DFT results

Formula; Symmetry; Case; Functional; Remark; Result; observed
InCu₃O₂; R3̄m, rhombohedral; (0001) surface, 13.1 Å film; PBE+U+D3(BJ); -; ionisation energy 4.46 eV; -
CdZn2Te3; P3m1; (11-20) surface, 4.5 Å film; GGA-PBEsol; -; E_vac − E_CBM 3.10 eV; -
Pt2SSe2Te; Cm; -; GGA-PBE; -; shortest interatomic distance d_min 2.474 Å; -
K₄ZnPAs; R3m, rhombohedral; (112̄0) surface, 8.5 Å film; PW91; doubtful: it includes the strain energy of another functional's geometry; surface energy per unit area 0.37 J/m2; -
PtFeNi₆; Fm3̄m, cubic; -; GGA-PBEsol; -; "lattice parameter along the a axis 7.100 Å; volumetric mass density 11.19 g cm⁻³; average nearest-neighbor distance 2.510 Å; average distance between Ni and its 12 nearest neighbours 2.510 Å"; -
Co₃NiFe₄; Im3̄m, cubic; substitutional zinc impurity at the nickel site (Zn_{Ni}), 1 in 4; GGA-PBE; -; "electronic density of states near the Fermi level (within about 0.4 eV) 0.892 states/eV per atom; spin polarisation of the electronic states near the Fermi level -64.13 %; total spin magnetic moment of the cell 66.95 μ_B; highest spin moment of any atom 2.774 μ_B"; -
2H-SiC; -; substitutional phosphorus impurity at the carbon site (P_{C}), 1 in 24; SevenNet-l3i5 (machine-learned potential); -; energy of substitution 1.41 eV; -
rock-salt InN; Fm-3m; -; SevenNet-l3i5 (machine-learned potential); -; average volume per atom 13.1 Å³ per atom; InN (P63mc): volume 15.39 Å³/atom (diffraction)
Cs2RbTaO8; I-42m; -; DFT-LDA; -; conduction-band effective mass 1.20 mₑ; -
LaY₃Zr₄O₁₄; R3̄m, rhombohedral; -; r²SCAN; -; "volumetric mass density 5.578 g cm⁻³; average nearest-neighbor distance 2.140 Å; lattice parameter along the a axis 7.484 Å; unit cell dimension c 18.31 Å; average distance between La and its 8 nearest neighbours 2.521 Å; average distance between Y and its 8 nearest neighbours 2.462 Å"; -
InTe; -; substitutional mercury impurity at the indium site (Hg_{In}) in a sheet, 1 in 18; GGA-PBE; doubtful; work function 4.92 eV; -
PbSb2O6-type CaSb₂O₆; P3̄1m, trigonal; (112̄0) surface, 5.3 Å film; r²SCAN; -; ionisation energy 7.63 eV; -
Mo; -; tungsten on a lattice site (W_{Mo}), 1 in 32; DFT-LDA; -; electronic density of states near the Fermi level (within about 0.4 eV) 0.627 states/eV per atom; -
Mn; Fm3̄m, cubic; (0 0 1) surface, 10.5 Å film; DFT-LDA; doubtful; electronic density of states near the Fermi level (within about 0.2 eV) 1.830 states/eV per atom; -
B33 ZrNi; -; (0 0 1) surface, 10.2 Å film; GGA-PBE; -; electronic density of states near the Fermi level (within about 0.2 eV) 0.883 states/eV per atom; -
Ba₂ZrTiO₆; Fm3̄m, cubic; -; GGA-PBEsol; -; theoretical Eg 2.30 eV; Ba2ZrTiO6 (alloy, Pm-3m): band gap 3.3 eV (diffuse reflectance)
NbMoAs₂; P3̄m1, trigonal; substitutional tin impurity at the arsenic site (Sn_{As}) (site 2 of 2), 1 in 16; LAK; doubtful: it includes the strain energy of another functional's geometry; energy of substitution 1.63 eV; -
NbV₂Si₆; C222, orthorhombic; (0 0 1) surface, 6.5 Å film; GGA-PBE; -; electronic density of states near the Fermi level (within about 0.2 eV) 0.972 states/eV per atom; -
Se2SiO6; P21/c; (010) surface, 6.5 Å film; rSCAN; -; E_vac − E_CBM 4.48 eV; -
In₆PAs₃Sb₂; P3m1, trigonal; neutral arsenic vacancy (V_{As}) (site 1 of 3), 36-atom cell, from the pure elements; r²SCAN; doubtful; energy of formation 0.75 eV; -
tiemannite (HgSe); -; (1 1 0) surface, 15.5 Å film; GGA-PBE; -; E_vac − E_CBM 5.17 eV; -
TaVO₅; P2₁/m, monoclinic; -; DFT-LDA; doubtful: it includes the strain energy of another functional's geometry; heat of formation -2.88 eV atom⁻¹; -
hexagonal CdTe; -; (112̄0) surface, 11.7 Å film; PBE+D3(BJ); -; ionisation energy 5.36 eV; CdTe (F-43m): ionisation energy 5.9 eV (photoemission threshold)
BiAsSeTe₂; R3m, rhombohedral; sheet, 2 layers; DFT-LDA; doubtful; ionisation energy 5.19 eV; -